Calculations on VO2(B) (C2/m) with r2SCAN meta-GGA yield a spontaneous magnetization of 0.34 T, an absolute DOS spin polarization at EF of 100 % and an energy change from FM to the most stable non-FM ordering of 10 meV per magnetic atom.
Calculations on MnIr7 (Fm-3m) with r2SCAN meta-GGA yield a spontaneous magnetization of 0.00 T and an absolute DOS spin polarization at EF of 0.00 %.
Calculations on Fe11Ti4O20 (C2/c) with r2SCAN+U yield a spontaneous magnetization of 0.12 T and an energy change from FM to the most stable non-FM ordering of -63 meV per magnetic atom.
Calculations on Sr2FeOsO6 (I4/m) with r2SCAN+U yield a spontaneous magnetization of 0.00 T.
Calculations on Ti6VTc3O20 (I41md) with r2SCAN+U yield a spontaneous magnetization of 0.00 T and an energy change from FM to the most stable non-FM ordering of -46.6 meV per magnetic atom.
Calculations on ZnNi2ZrO5 (P21/c) with r2SCAN+U (remark: the magnetic order is undecided) yield a spontaneous magnetization of 0.24 T and an energy change from FM to the most stable non-FM ordering of -51 meV per magnetic atom.
With r2SCAN meta-GGA, we obtain for Pb2TiTcO6 (C2/m) a spontaneous magnetization of 0.00 T and an energy change from FM to the most stable non-FM ordering of -89 meV per magnetic atom.
Calculations on GdCrO4 zircon with r2SCAN+U yield a spontaneous magnetization of 1.14 T and an energy change from FM to the most stable non-FM ordering of 2 meV per magnetic atom. In experiments on it, the saturation moment per atom is 1.312 μB (powder, 4 K, SQUID magnetometry at 9 T).
Calculations on Fe3O4 (Cc) with r2SCAN+U yield a spontaneous magnetization of 0.00 T and an energy change from FM to the most stable non-FM ordering of -164 meV per magnetic atom. In experiments on Fe3O4 (Fd-3m), the saturation magnetisation is 0.603 T (bulk value).
With r2SCAN meta-GGA, we obtain for MgMn2Pd3 (P4/mmm) a spontaneous magnetization of 0.00 T, an absolute DOS spin polarization at EF of 0.00 % and an energy change from FM to the most stable non-FM ordering of -84 meV per magnetic atom.
With r2SCAN+U, we obtain for CuNiHfO4 (Pc) a spontaneous magnetization of 0.00 T.
With r2SCAN+U, we obtain for ilmenite-type MnVO3 (P-1) a spontaneous magnetization of 0.00 T and an energy change from FM to the most stable non-FM ordering of -4 meV per magnetic atom.
With r2SCAN+U, we obtain for Ni3SiO5 (R-3m) (remark: the magnetic order is undecided) a spontaneous magnetization of 0.21 T and an energy change from FM to the most stable non-FM ordering of -51 meV per magnetic atom.
With r2SCAN+U, we obtain for Gd2Ni2O5 (P-1) (remark: the magnetic order is undecided) a spontaneous magnetization of 0.30 T and an energy change from FM to the most stable non-FM ordering of -47 meV per magnetic atom.
With r2SCAN meta-GGA, we obtain for Rb4Ba6Ni5Ir5O30 (R-3m) (remark: the magnetic order is undecided) a spontaneous magnetization of 0.24 T and an absolute DOS spin polarization at EF of 15 %.
With r2SCAN meta-GGA, we obtain for α-Co2Si a spontaneous magnetization of 0.57 T, an absolute DOS spin polarization at EF of 29 % and an energy change from FM to the most stable non-FM ordering of 16 meV per magnetic atom.
Calculations on CoPt2 (I41/amd) with r2SCAN meta-GGA yield a spontaneous magnetization of 0.77 T, an absolute DOS spin polarization at EF of 40 % and an energy change from FM to the most stable non-FM ordering of 22 meV per magnetic atom.
Calculations on LaMnNi2 (Cmcm) with r2SCAN meta-GGA (remark: the magnetic order is undecided) yield a spontaneous magnetization of 0.74 T, an absolute DOS spin polarization at EF of 5 % and an energy change from FM to the most stable non-FM ordering of 4 meV per magnetic atom.
Calculations on CoTi2WN5 (P1) with r2SCAN meta-GGA yield a spontaneous magnetization of 0.00 T and an energy change from FM to the most stable non-FM ordering of -12 meV per magnetic atom.
Calculations on CrSiO4(TeO3) (R-3m) with r2SCAN+rVV10 yield a spontaneous magnetization of 0.00 T.
Calculations on Cr2OsO6 (P42/mnm) with r2SCAN+U yield a spontaneous magnetization of 0.00 T and an energy change from FM to the most stable non-FM ordering of -79 meV per magnetic atom.
Calculations on Li36Ni9Ge2O31 (C2) with r2SCAN+U (remark: the magnetic order is undecided) yield a spontaneous magnetization of 0.10 T and an energy change from FM to the most stable non-FM ordering of -1 meV per magnetic atom.
With r2SCAN+U, we obtain for SrZnNiO3 (Pmc21) a spontaneous magnetization of 0.00 T and an energy change from FM to the most stable non-FM ordering of -76 meV per magnetic atom.
Calculations on Ba2ScOsO6 (Fm-3m) with r2SCAN meta-GGA yield a spontaneous magnetization of 0.00 T.